DFT results

W7Mo (C2/m) was studied in SevenNet-l3i5 (machine-learned potential), where its volume per atom equals 16 A^3/atom.
FeCoMn2 (Fm-3m) was studied in DFT (PBE), where its volume per atom equals 11 A^3/atom.
Within DFT (r2SCAN), rhombohedral Fe2CoNi (#166) is found to have a magnetic moment per atom of 2.0 μ_B/atom.
Within DFT (r2SCAN), tetragonal Ba2CoNiTe4 (#99) is found to have a density of electronic states g(E) within roughly 0.2 eV on either side of the Fermi level of 0.502 states/eV per atom, a spin polarization near the Fermi level of -14.21 % and a largest single-site spin moment (m_max) of 1.625 Bohr magnetons.
Within PET-OMat-S (machine-learned potential), Heusler ScCu2In is found to have a volume per atom of 16 A^3/atom. As measured, ScCu2In (Fm-3m) has a volume of 16.09 Å³/atom (diffraction).
trigonal In2AlN3 (#164) (-1.2% strain applied along the [11-20] axis) was studied in DFT (PBEsol), where its reciprocal of the direction-averaged inverse hole effective mass equals 0.628 m_e, its strain energy per atom equals 1.486 meV/atom and its uniaxial normal stress (compression negative) equals -3.463 GPa.
Within DFT (PBE), orthorhombic ordered PtGe0.5Si0.5 (#26) is found to have a volume per atom of 16 A^3/atom.
hexagonal ordered Zr0.5Ti0.5Ge (#187) (initial space group P3m1) was studied in DFT (r2SCAN), where its formation enthalpy equals -0.7 eV per atom.
Within MACE-MPA-0 (machine-learned potential), monoclinic MnVS3 (#12) (remark: doubtful: it includes the strain energy of another functional's geometry) is found to have a formation enthalpy of -0.6 eV per atom.
Within DFT (PBE), AlAsSe2Te2 (P-6m2) (remark: doubtful: it includes the strain energy of another functional's geometry) is found to have a formation enthalpy of -0.1 eV per atom.
Within LDA+SOC, rhombohedral Li2ZrTeO6 (#146) is found to have a conduction-band effective mass of 0.82 m_e.
Within DFT (r2SCAN), monoclinic Li7Mn4CoO12 (#5) (remark: not the ground state) is found to have a volume per atom of 8 A^3/atom.
MgCdSSe (P3m1) (-2.4% biaxial strain in the (10-10) plane) was studied in DFT (PBE), where its volume per atom equals 26 A^3/atom.
orthorhombic elemental selenium (Se) (#26) (P = 1.5 GPa) was studied in SCAN, where its Fermi-level density of states equals 0.463 states/eV per atom.
TiVMnFe (P4mm) (at 5 GPa) was studied in WC, where its average vF equals 3.686 10⁵ m/s.
tetragonal HfWO4 (#123) was studied in revTPSS (remark: doubtful: it includes the strain energy of another functional's geometry), where its formation enthalpy equals -2.4 eV per atom.